First-principles data

compound	symmetry	system	experiment	functional	remark	result
GeSb₂Se₂Te₂(10-11) surface	R-3m, #166	10.6 Å film	-	LDA	doubtful: the gap is so narrow that the bands may be crossed or inverted	calculated minimum direct band gap 0.145 eV
MoSSe	P3m1, #156	neutral Mo self-interstitial, 36-atom cell, from the pure elements	-	SevenNet-l3i5+D3(BJ) (machine-learned potential)	-	defect formation energy 1.99 eV
Al₃P₂As	I-4m2, #119	Ti dopant on an Al site (next to 4 P), 1 in 15	-	RPBE	-	net spin magnetisation per cell 1 μB; highest spin magnetic moment among all atomic sites 0.735 μB
Li6Cl5Br	P2/m	neutral Cl vacancy (site 2 of 3), 24-atom cell	-	WC	-	net spin magnetisation per cell 1 μB; highest spin magnetic moment among all atomic sites 0.017 μB
Pb₂SnO₃	P2₁/m, #11	neutral Li interstitial, 24-atom cell, from the pure elements	-	rev-vdW-DF2	-	defect formation energy 0.04 eV
Sr₃Ge₂As₄	P2₁/c, #14	-	-	PET-MAD-S 1.6 (machine-learned potential)	-	formation energy from the elements -0.96 eV/atom
MnCoAlSi	F-43m, #216	-	-	PBE	doubtful	density of states N(E) averaged over approximately E_F ± 0.4 eV 0.695 states/eV per atom
HfSiC₂	P6₃mc, #186	As dopant on a C site (next to 1 Hf and 3 Si), under +0.8% of biaxial strain in the (0001) plane (on the ordered crystal's own axes), 25% As	-	PBEsol	-	unit-cell edge length a 3.369 Å; length of lattice vector c 11.93 Å; mean distance between the dopant and its 4 nearest neighbours 2.402 Å; ΔV_atom/V_atom 12.03 %
RhCo₂(001) surface	Immm, #71	3.8 Å film	-	PBEsol	-	highest spin magnetic moment among all atomic sites 1.944 μB
Zr2TiSnS8	C2/m	neutral S vacancy (next to 1 Sn and 2 Zr), 24-atom cell, from the pure elements	-	PET-OMat-S (machine-learned potential)	-	defect formation energy 1.20 eV
Al₄As₃P	P6₃mc, #186	-	-	PBEsol	-	volume 22.3 Å^3/atom
Al4N3P	Pm	C substituting for N (site 1 of 3), under +1.5% of biaxial strain in the (001) plane (on the ordered crystal's own axes), 1 in 12	-	PBE+D3(BJ)	doubtful: it includes the strain energy of another functional's geometry	substitutional energy 3.44 eV
NiCu₅(010) surface	C2/m, #12	7.5 Å film	-	PBEsol	-	workfunction 4.49 eV
orthorhombic Sb₂Se₃	-	two-dimensional crystal, 2 layers	bulk Sb2Se3 (Pnma): smallest direct gap 1.22 eV	LDA	-	calculated minimum direct band gap 0.828 eV
HfTiO₄	I4₁md, #109	-	-	MACE-MPA-0 (machine-learned potential)	-	TiO₂–HfO₂ mixing energy (P42/mnm endmembers as reference) 23.70 meV per atom
Ga2AlAs3	P3m1	-	-	PBE	-	formation energy from the elements -0.39 eV/atom
CoNi3	I4/mmm	-	-	PET-OMat-S (machine-learned potential)	-	Voigt–Reuss–Hill shear modulus 96.86 GPa; aggregate Young's modulus Y (VRH) 248.8 GPa; elastic stiffness constant C11 269.4 GPa; elastic stiffness constant C12 153.6 GPa; elastic stiffness constant C13 152.8 GPa; elastic stiffness constant C33 270.8 GPa
NiCuSb2	P-3m1	Al substituting for Ni, 25% Al	-	r²SCAN	-	unit-cell edge length a 4.134 Å; length of lattice vector c 5.134 Å; mean distance between the dopant and its 8 nearest neighbours 2.724 Å; ΔV_atom/V_atom 4.152 %
AuInSn	P3m1, #156	-	-	PBE	-	volume 25.2 Å^3/atom
alpha-GeSe	Pnma, #62	two-dimensional crystal, 4 layers	GeSe (orthorhombic layered, Pnma): ionisation energy 5.48 eV (XPS)	LDA	-	E_vac − E_VBM 4.69 eV
1T-HfS₂	P-3m1, #164	two-dimensional crystal, 5 layers	-	PBE+D3(BJ)	-	average nearest-neighbour interatomic distance 2.537 Å; vertical distance between the top and bottom atoms 25.93 Å; average interlayer distance d 5.755 Å
Al₃Ni₂	R-3m, #166	-	-	PBE	-	density of states N(E) averaged over approximately E_F ± 0.2 eV 0.385 states/eV per atom
Ta₃WC₄	Pm-3m, #221	-	-	PBEsol	-	incompressibility 356 GPa
Sr4Bi2O	I4/mmm	(100) surface, 12.6 Å film	-	PBE	-	average nearest-neighbour interatomic distance 2.890 Å; film thickness (nucleus to nucleus) 10.65 Å; smallest interatomic separation 2.446 Å